When Pd2Ni2GeSi3 (Pm) is calculated with PBEsol, the density of states within about 0.2 eV of the Fermi energy is 0.257 states/eV per atom, the G<sub>H</sub> is 67.91 GPa, the VRH Young's modulus is 178.7 GPa, the VRH Poisson's ratio is 0.316, the longitudinal acoustic velocity (polycrystalline average) is 5.868 km/s and the transverse acoustic velocity v<sub>T</sub> in polycrystalline form is 3.044 km/s. When RhAl (Pm-3m) (on the lattice of RhIn) is calculated with PBEsol+SOC, the density of states within about 0.2 eV of the Fermi energy is 0.465 states/eV per atom. We ran r²SCAN on BaMnSb2 (I4/mmm) (at 4 GPa) and found that its max. atomic spin moment m<sub>s</sub> is 4.067 μB. Experiment gives BaMnSb2 (I4/mmm) an ordered moment of 3.95 μB (for Mn, at 4 K, by neutron diffraction, on a single crystal). When Hf<sub>2</sub>Au<sub>3</sub>Ga<sub>3</sub> (Amm2) (-1.6% uniaxial strain along [001]) is calculated with PBEsol, the density of states within about 0.2 eV of the Fermi energy is 0.503 states/eV per atom, the strain-induced change in total energy is 1.536 meV per atom and the uniaxial stress σ (positive in tension) is -1.702 GPa. We ran PW91 on B20 CoSi (P2<sub>1</sub>3) and found that its mean atomic volume is 11.0 A^3/atom. When CdHgSTe (P3m1) is calculated with r²SCAN, the wavenumber of the lowest-lying optical phonon at the Brillouin zone centre (negative if imaginary) is 20.13 cm^-1. We ran MACE-MPA-0 (machine-learned potential) on BaSrCu<sub>2</sub>O<sub>4</sub> (Amm2) and found that its E<sub>f</sub> is -1.80 eV per atom. When ordered Sn<sub>0.2</sub>Si<sub>0.3</sub>Ge<sub>0.5</sub> (R3m) (-3% uniaxial strain along [1-100]) is calculated with SevenNet-l3i5 (machine-learned potential), the mean atomic volume is 24.5 A^3/atom.